Simulation summary

| compound | space group | case | method | remark | result | measured |
|---|---|---|---|---|---|---|
| CuAu-ordered In0.5Ga0.5P | P-4m2, No. 115 | - | PBEsol | - | hole effective mass (harmonic mean over directions) 0.161 m_e; max. Γ phonon freq. (computed cell) 340.3 cm⁻¹; mixing enthalpy with respect to F-43m GaP and F-43m InP 24.39 meV atom⁻¹ | - |
| ordered Ga0.5Al1.5O3 | Cm, No. 8 | neutral V_Al center (site 2 of 3), 30-atom cell, from the pure elements | r2SCAN | doubtful: it includes the strain energy of another functional's geometry | ΔEf 13.16 eV | - |
| ordered AlSb0.25As0.75 | P-43m, No. 215 | - | PET-OMAD-S (machine-learned potential) | - | mean atomic volume 24.4 A^3/atom | - |
| TaTiSi4 | F222, No. 22 | (110) surface, 8.3 Å film | PBEsol | - | workfunction 4.27 eV | - |
| β-Sn3N4 | P63/m, No. 176 | C_N center (site 2 of 2), 1 in 16 | PBE | - | total spin moment ms of the cell 1 μB; largest atomic spin magnetic moment 0.495 μB | - |
| ordered PtGe0.5Si0.5 | Pmn21, No. 31 | - | optB88-vdW | - | density of states N(E) averaged over approximately EF ± 0.2 eV 0.243 states/eV per atom | - |
| NaBaP6 | Cm, No. 8 | Ta_Na center, 1 in 4 | PBE | - | energy of substitution 1.36 eV | - |
| FeCo | Cmmm, No. 65 | - | WC | - | density of states N(E) averaged over approximately EF ± 0.2 eV 0.985 states/eV per atom; avg. Fermi velocity vF 3.547 10⁵ m/s; DOS spin polarization near EF -61.58 %; largest atomic spin magnetic moment 2.464 μB | FeCo (Pm-3m): ordered moment 2.9 μB (for Fe, ordered alloy, neutron diffraction and magnetometer) |
| Ir3WO8 | P2/m, No. 10 | - | PET-OMat-S (machine-learned potential) | - | polycrystalline shear modulus in the Voigt-Reuss-Hill approximation 91.41 GPa; polycrystalline Young's modulus (Hill) 244.9 GPa; max. Γ phonon freq. (computed cell) 732.7 cm⁻¹ | - |
| TaIrSi | Pnma | - | PBEsol | - | a-axis lattice constant 6.371 angstrom; lattice constant b 3.780 angstrom; lattice constant c 7.262 angstrom; density 15.24 g/cm3; average nearest-neighbor distance ⟨dNN⟩ 2.477 angstrom; closest atom–atom distance 2.390 angstrom | a = 6.381, b = 3.787, c = 7.268 Å (diffraction, on the paper's own axes) |
| ordered Mg0.25Zn0.75O | P3m1, No. 156 | Al_Zn center (site 5 of 6), 1 in 18 | PBEsol | - | a-axis lattice constant 3.249 angstrom; lattice constant c 20.75 angstrom; mean distance between the dopant and its 4 nearest neighbours 1.806 angstrom; relative change in volume per atom -0.041 % | - |
| awaruite (FeNi3) | - | (111) surface, 8.2 Å film | WC | - | density of states N(E) averaged over approximately EF ± 0.2 eV 0.856 states/eV per atom; largest atomic spin magnetic moment 2.953 μB | - |
| Hf5ZrN6 | C2/m | - | MS2 | - | density of states N(E) averaged over approximately EF ± 0.4 eV 0.297 states/eV per atom | - |
| AlBN2 | P-4m2, No. 115 | Si_Al center, 1 in 8 | PBEsol | - | energy of substitution 1.67 eV | - |
| SnSiGe2S8 | C2 | - | PBEsol | - | mean atomic volume 23.5 A^3/atom | - |
| AgCo3 | I4/mmm, No. 139 | - | PW91 | - | density of states N(E) averaged over approximately EF ± 0.2 eV 1.326 states/eV per atom; avg. Fermi velocity vF 2.552 10⁵ m/s; DOS spin polarization near EF -77.59 %; largest atomic spin magnetic moment 1.763 μB | - |